| crystal | space group | measured | method | volume [Å³/atom] |
|---|---|---|---|---|
| orthorhombic Pt₂Ta | No. 63 | volume 15.90 Å³/atom (diffraction) | SG4 | 15.8 |